DFT results

At the GW (G0W0@PBE) level, CaF₂ [#225] shows a computed band gap of 10.6 eV. In experiments on CaF2 (Fm-3m), the band gap is 12.0 eV. At the MACE-MPA-0+D3(BJ) (machine-learned potential) level, AlBiSc₂O₆ [#146] shows a B_0 of 160 GPa. At the GGA-PBEsol level, Ta₂Pb₃O₈ [#5] shows a calculated density of 9.495 g/cc, an average nearest-neighbor distance of 1.993 Å, a lattice constant a of 9.901 Å, a b of 5.843 Å, a cell parameter along the c axis of 7.774 Å and a conventional unit-cell parameter β of 120.2 °. At the PET-OMat-S (machine-learned potential) level, AlGaAuP₃ [#156] (remark: without LO-TO splitting) shows an ω_max(Γ) of 427 cm^-1. According to RPBE, NiCo₃Fe₂ [#8] (+2.25% biaxial strain in the (100) plane) has a density of states at the Fermi energy of 0.871 states/eV per atom, a spin polarization near the Fermi level of -64.75 % and a largest single-site spin moment (m_max) of 2.703 μ_B. At the r2SCAN+D3(BJ) level, NaHZr₂O₅ [#8] shows a calculated density of 4.152 g/cc, an average nearest-neighbor distance of 1.812 Å, a lattice constant a of 17.79 Å, a b of 3.802 Å, a cell parameter along the c axis of 3.410 Å and a conventional unit-cell parameter β of 96.73 °. According to HSE06@PBE, NbOCl3 [P-421m] (+3.6% uniaxial strain along [100]) has a computed E_g (direct) of 4.602 eV. At the PET-OMat-S (machine-learned potential) level, TaNbN2 [Pmm2] (+2% biaxial strain in the (001) plane) shows a volume per atom of 11 Å³/atom. According to HSE, ordered Zr₀.₅Hf₀.₅O₂ [#115] (on the lattice of ZrTiO4) has a computed band gap of 6.1 eV. At the PET-OMat-S (machine-learned potential) level, 3R-CaSi₂ (+2.4% biaxial strain in the (0001) plane) shows a volume per atom of 24 Å³/atom. As measured, unstrained CaSi2 (P-3m1) has a volume of 22.25 Å³/atom (diffraction). At the HSE06@PBE level, La2O3 [P6/mmm] (started as P-62m) shows a computed E_g (direct) of 3.533 eV. As measured, La2O3 (C-form, Ia-3) has an optical gap of 5.6 eV (film, onset of strong absorption, UV absorption edge). At the rev-vdW-DF2 level, PbSb₂Te₄ [#166] shows a volume per atom of 33 Å³/atom. According to LDA, clausthalite (PbSe) (remark: doubtful: the gap is so narrow that the bands may be crossed or inverted) has a computed band gap of 0.0 eV. When it is measured, the band gap is 0.27 eV (halite). According to GGA-PBE, ZnCNi₃ [#221] has a volume per atom of 11 Å³/atom. According to PET-OMat-S (machine-learned potential), NiBaOSe [#63] has a softest optical mode frequency at q = 0 (negative if unstable) of 53.68 cm^-1. According to rev-vdW-DF2, Ge₂BiSbTe₅ [#160] (+1.6% biaxial strain in the (0001) plane) has a strain energy of 3.207 meV atom⁻¹ and a mean in-plane stress σ_∥ (positive = tensile) of 1.108 GPa. At the GLLB-SC level, SnGe₂Si₃N₈ [#6] (+2.4% biaxial strain in the (001) plane) shows a conduction-band effective mass of 0.34 m_e. At the CHGNet 0.3.0 (machine-learned potential) level, Mo₄W₃ [#69] (+1.6% biaxial strain in the (001) plane) shows a volume per atom of 16 Å³/atom. According to LDA, Hf2Ti2CrN5 [Imm2] has a net spin moment of 0.2 Bohr magnetons per atom. At the GGA-PBEsol level, GaInNi₄Mn₂ [#166] (-2.4% uniaxial strain along [1-100]) shows a cell parameter along the c axis of 20.43 Å, a calculated density of 8.870 g/cc, an average nearest-neighbor distance of 2.451 Å, a shortest center-to-vertex distance in the Mn coordination polyhedron of 2.452 Å, a longest Mn–neighbour distance in the first coordination sphere of 2.977 Å and a mean transverse strain ε_trans of 1.010 %. According to HSE06@PBE, a sheet of Bi4SeTe5 (remark: doubtful: the k-points may have missed a band edge, or a crossing of bands) has a computed band gap of 1.3 eV. At the AM05 level, fluorite-type NiSi₂ (+3% biaxial strain in the (001) plane, other dimensions held) shows an electronic density of states near the Fermi level (within about 0.2 eV) of 0.310 states/eV per atom, an average band velocity magnitude at E_F of 6.837 10⁵ m/s, a strain energy of 23.28 meV atom⁻¹ and a mean in-plane stress σ_∥ (positive = tensile) of 8.791 GPa. According to GGA-PBE, ZnSiO₃ [#12] (+3% uniaxial strain along [010], other dimensions held) (remark: doubtful) has a hole effective mass (harmonic mean over directions) of 1.880 m_e. According to HSE06@PBE, NbAgO₃ [#63] (+1% uniaxial strain along [001]) has a computed E_g (direct) of 2.890 eV. Experiment gives unstrained NbAgO3 (Pbcm) a band gap of 2.8 eV (polycrystal, UV-vis absorption).